Computed values

| Compound | Symmetry | System | Functional | Remark | Average volume per atom [Å³/atom] | experimental value |
|---|---|---|---|---|---|---|
| CoCuAl | I4mm | at 8 GPa | r2SCAN+rVV10 | - | 11.0 | - |
| CuPt₄Ni₃ | P4/mmm | +3% uniaxial strain along [001] | DFT-HSE06 | doubtful | 13.7 | - |
| AlPtMo | Cmmm | - | DFT-PBEsol | - | 15.0 | - |
| C₁₀H₁₀Br₂O₂ | Cc | at 2 GPa | HSE06+D3 | - | 9.9 | C10H10Br2O2 (Cc) at ambient pressure: volume 11.84 Å³/atom (295 K, diffraction) |
| Ni₃PtSi₂ | P6̄m2 | at 4.5 GPa | TM | - | 11.5 | - |
| Sn₄PdPtBa₂ | Amm2 | - | MACE-MPA-0 (machine-learned potential) | - | 28.1 | - |
| MoLuN₃ | Ama2 | - | BEEF-vdW | - | 14.4 | - |
| SnPbS₂ | Amm2 | -1% biaxial strain in the (001) plane | r2SCAN+rVV10 | - | 24.4 | - |